{"formula": "Ga7N3As3Sb", "sg": "R3m, rhombohedral", "xc": "GGA-PBE", "electronic DOS in a window of about ±0.4 eV centered on the Fermi energy [states/eV per atom]": 0.162}
{"formula": "ZrCo6SiGe5", "sg": "P6mm, hexagonal", "case": "+1.5% equibiaxial strain in (0001)", "xc": "LAK", "remark": "doubtful: the average over energy may be far from the value at the Fermi level itself, and can even change the other way", "electronic DOS in a window of about ±0.4 eV centered on the Fermi energy [states/eV per atom]": 0.511}
{"formula": "VTaGe4", "sg": "Pmc21", "xc": "GGA-PBE", "electronic DOS in a window of about ±0.4 eV centered on the Fermi energy [states/eV per atom]": 0.574}
{"formula": "TaNbAl6", "sg": "C2/m", "case": "+3.6% biaxial strain in the (001) plane, other dimensions held", "xc": "GGA-PBEsol", "electronic DOS in a window of about ±0.4 eV centered on the Fermi energy [states/eV per atom]": 0.202, "strain energy per atom [meV atom⁻¹]": 37.85, "mean in-plane normal stress in the tension-positive convention [GPa]": 10.06}
{"formula": "Co6TiGe6", "sg": "P6/mmm, hexagonal", "case": "-1% equibiaxial strain in (11-20)", "xc": "TPSS", "electronic DOS in a window of about ±0.4 eV centered on the Fermi energy [states/eV per atom]": 0.700}
{"formula": "FeAl3Co4", "sg": "P4/mmm, tetragonal", "case": "ordered P4/mmm structure with 33% unlike-atom pairs", "xc": "GGA-PBE", "electronic DOS in a window of about ±0.4 eV centered on the Fermi energy [states/eV per atom]": 0.472, "spin polarisation of the electronic states near the Fermi level [%]": 15.42, "highest spin magnetic moment among all atomic sites [μB]": 2.795, "ΔE vs. Im-3m order [meV atom⁻¹]": 11.79}
{"formula": "RuTiSr2O6", "sg": "P4/mbm, tetragonal", "xc": "r²SCAN", "electronic DOS in a window of about ±0.4 eV centered on the Fermi energy [states/eV per atom]": 0.154, "spin polarisation of the electronic states near the Fermi level [%]": -85.92, "highest spin magnetic moment among all atomic sites [μB]": 1.466}
{"formula": "Ag5Ir5YNa", "sg": "Cmm2, orthorhombic", "xc": "GGA-PBE", "electronic DOS in a window of about ±0.4 eV centered on the Fermi energy [states/eV per atom]": 0.627}
{"formula": "WTe2", "sg": "Pmn21, orthorhombic", "case": "+0.75% shear, axes [010] and [100]", "xc": "r²SCAN+D3(BJ)", "electronic DOS in a window of about ±0.4 eV centered on the Fermi energy [states/eV per atom]": 0.245}
{"formula": "Fe8WMoNb2", "sg": "P3m1, trigonal", "xc": "DFT-LDA", "electronic DOS in a window of about ±0.4 eV centered on the Fermi energy [states/eV per atom]": 1.399, "spin polarisation of the electronic states near the Fermi level [%]": 2.64, "highest spin magnetic moment among all atomic sites [μB]": 0.562}
{"formula": "Pd2CuIn", "sg": "P3m1", "xc": "GGA-PBEsol", "remark": "doubtful", "electronic DOS in a window of about ±0.4 eV centered on the Fermi energy [states/eV per atom]": 0.759}
{"formula": "Al9Cu2Ni2Ti2", "sg": "P3m1, trigonal", "xc": "r²SCAN", "electronic DOS in a window of about ±0.4 eV centered on the Fermi energy [states/eV per atom]": 0.446}
{"formula": "Ti6CN5", "sg": "C2/m", "xc": "GGA-PBE", "electronic DOS in a window of about ±0.4 eV centered on the Fermi energy [states/eV per atom]": 0.391}
{"formula": "Hf2NbTiO8", "sg": "P-42m", "case": "+1.6% uniaxial strain along [001], other dimensions held", "xc": "GGA-PBE", "remark": "doubtful", "electronic DOS in a window of about ±0.4 eV centered on the Fermi energy [states/eV per atom]": 0.204, "spin polarisation of the electronic states near the Fermi level [%]": 48.80}
{"formula": "L10 PdMn", "sg": "P4/mmm, tetragonal", "xc": "GGA-PBE", "remark": "doubtful: the run may have ended in a false, metastable or unconverged electronic or spin state", "electronic DOS in a window of about ±0.4 eV centered on the Fermi energy [states/eV per atom]": 0.477}
{"formula": "ZrVO4", "sg": "Pmc21", "xc": "GGA-PBEsol", "electronic DOS in a window of about ±0.4 eV centered on the Fermi energy [states/eV per atom]": 0.230, "spin polarisation of the electronic states near the Fermi level [%]": 76.07, "highest spin magnetic moment among all atomic sites [μB]": 0.724}
{"formula": "NbMoPt4Si6", "sg": "Pm", "case": "-1.5% uniaxial strain along [010]", "xc": "GGA-PBEsol", "electronic DOS in a window of about ±0.4 eV centered on the Fermi energy [states/eV per atom]": 0.227, "strain energy per atom [meV atom⁻¹]": 2.029, "uniaxial normal stress (compression negative) [GPa]": -2.957}
{"formula": "Fe2CO", "sg": "R-3m, rhombohedral", "case": "nonmagnetic calculation", "xc": "DFT-LDA", "electronic DOS in a window of about ±0.4 eV centered on the Fermi energy [states/eV per atom]": 1.518}
{"formula": "MnLa2Sb4", "sg": "P-4m2, tetragonal", "case": "+5.4% shear, axes [100] and [001]", "xc": "DFT-LDA", "electronic DOS in a window of about ±0.4 eV centered on the Fermi energy [states/eV per atom]": 0.439, "highest spin magnetic moment among all atomic sites [μB]": 3.575}
{"formula": "ZrHfSi4", "sg": "Pmma, orthorhombic", "xc": "GGA-PBE", "electronic DOS in a window of about ±0.4 eV centered on the Fermi energy [states/eV per atom]": 0.252}
{"formula": "Pb2SnNb3O9", "sg": "P-3m1", "xc": "GGA-PBE", "electronic DOS in a window of about ±0.4 eV centered on the Fermi energy [states/eV per atom]": 0.362}
{"formula": "Mo3TaS5Te3", "sg": "Pm, monoclinic", "case": "-2.4% equibiaxial strain in (001)", "xc": "PBE+D3(BJ)", "electronic DOS in a window of about ±0.4 eV centered on the Fermi energy [states/eV per atom]": 0.279, "strain energy per atom [meV atom⁻¹]": 16.21, "mean in-plane normal stress in the tension-positive convention [GPa]": -5.566}
{"formula": "Nb2MoReS8", "sg": "Pmm2", "case": "+1.6% uniaxial strain along [100], other dimensions held", "xc": "GFN1-xTB (tight binding)", "electronic DOS in a window of about ±0.4 eV centered on the Fermi energy [states/eV per atom]": 0.369, "strain energy per atom [meV atom⁻¹]": 1.797, "uniaxial normal stress (compression negative) [GPa]": 2.041}
{"formula": "WVS2Se2", "sg": "P-3m1", "xc": "DFT-LDA", "electronic DOS in a window of about ±0.4 eV centered on the Fermi energy [states/eV per atom]": 0.334, "spin polarisation of the electronic states near the Fermi level [%]": -6.33, "highest spin magnetic moment among all atomic sites [μB]": 0.644}
{"formula": "ZrTi4V2N7", "sg": "R3m", "case": "+2% biaxial strain in the (0001) plane", "xc": "r²SCAN", "electronic DOS in a window of about ±0.4 eV centered on the Fermi energy [states/eV per atom]": 0.557}
{"formula": "YSc2N3", "sg": "P-3m1", "case": "+1% biaxial strain in the (0001) plane", "xc": "DFT-LDA", "electronic DOS in a window of about ±0.4 eV centered on the Fermi energy [states/eV per atom]": 0.042}
{"formula": "ZrTi2NbSi8", "sg": "Amm2", "xc": "GGA-PBEsol", "electronic DOS in a window of about ±0.4 eV centered on the Fermi energy [states/eV per atom]": 0.341}
{"formula": "Mo4VSi10", "sg": "I4/mmm, tetragonal", "case": "under 2.5 GPa", "xc": "GGA-PBEsol", "electronic DOS in a window of about ±0.4 eV centered on the Fermi energy [states/eV per atom]": 0.202}
{"formula": "CrReO4", "sg": "Immm, orthorhombic", "xc": "GGA-PBE", "electronic DOS in a window of about ±0.4 eV centered on the Fermi energy [states/eV per atom]": 0.357, "highest spin magnetic moment among all atomic sites [μB]": 2.452, "experiment": "CrReO4 (C2/m): ordered moment = 1.91 μB (for Cr, 2 K, neutron powder diffraction)"}
{"formula": "NbTi3Hf2N6", "sg": "C2/m, monoclinic", "case": "-1% equibiaxial strain in (001)", "xc": "GGA-PBEsol", "electronic DOS in a window of about ±0.4 eV centered on the Fermi energy [states/eV per atom]": 0.394, "strain energy per atom [meV atom⁻¹]": 4.411, "mean in-plane normal stress in the tension-positive convention [GPa]": -6.752}
{"formula": "Li3Mn2La", "sg": "P6/mmm, hexagonal", "case": "uniaxial strain ε = +2.4% along [1-100]", "xc": "r²SCAN", "electronic DOS in a window of about ±0.4 eV centered on the Fermi energy [states/eV per atom]": 0.530, "highest spin magnetic moment among all atomic sites [μB]": 3.862}
{"formula": "Zn5FeO6", "sg": "Cm, monoclinic", "xc": "r²SCAN", "remark": "doubtful", "electronic DOS in a window of about ±0.4 eV centered on the Fermi energy [states/eV per atom]": 0.121, "spin polarisation of the electronic states near the Fermi level [%]": -76.77}